Calculated properties

- PdF2-type MgF₂: PET-MAD-S 1.6+D3(BJ) (machine-learned potential) V/N 9.8 Å3/atom; vs measured: MgF2 (P42/mnm): volume = 10.87 Å³/atom (diffraction)
- trigonal Te in P3₂21: PBEsol G_Hill 24.17 GPa, Young's modulus (Voigt–Reuss–Hill average) 59.65 GPa, elastic stiffness constant C11 55.21 GPa, elastic stiffness constant C12 13.21 GPa, elastic stiffness constant C13 34.34 GPa, elastic stiffness constant C33 90.44 GPa; vs measured: shear modulus = 16 GPa (trigonal), Young's modulus = 41.2 GPa (291 K), C11 = 33 GPa (single crystal), C12 = 9 GPa (single crystal, 293 K, ultrasonic), C13 = 24.9 GPa (single crystal), C33 = 72 GPa
- rhombohedral AlBiO₃: r2SCAN V/N 11.0 Å3/atom
- beta-Si₃N₄, biaxial ε∥ = -1.6%, (0001) plane: MACE-MPA-0 (machine-learned potential) strain energy 9.125 meV per atom, direction-averaged in-plane stress σip (positive for tension) -8.746 GPa
- MoGePt in I4mm: LAK (remark: doubtful: it includes the strain energy of another functional's geometry) formation energy per atom 0.03 eV atom⁻¹
- ordered Ge₀.₁₂₅Si₀.₈₇₅ in Pm: LAK V/N 20.8 Å3/atom
- ordered Sn₀.₅Si₀.₅O₂ in Cmmm, sheared by +3.6% between the [100] and [001] axes: CHGNet 0.3.0 (machine-learned potential) strain energy 5.456 meV per atom, tangential stress 4.982 GPa
- ordered Na₂S₀.₅Se₀.₅ in P4/mmm, +2% (001) biaxial strain, out-of-plane dimension fixed: PBEsol (remark: without LO-TO splitting) top zone-centre optical mode 236 cm⁻¹
- Ti4CN3 in Cmmm: PBEsol longest C–X distance (X = first-shell neighbor) 2.107 Å
- CoNiSi2 in Pmn21, -1.5% biaxial strain in the (100) plane: PBE longest Co–X distance (X = first-shell neighbor) 2.741 Å, perpendicular strain ε⊥ along the (100) normal 2.708 %
- TiSrO₃ in R3m: GW (G0W0 from PBE) calculated band gap 3.45 eV; vs measured: TiSrO3 (Pm-3m): band gap = 3.2 eV (298 K)
- wurtzite InN in P6₃mc: HSE06 calculated band gap 0.61 eV; vs measured: band gap = 0.7 eV (photoluminescence)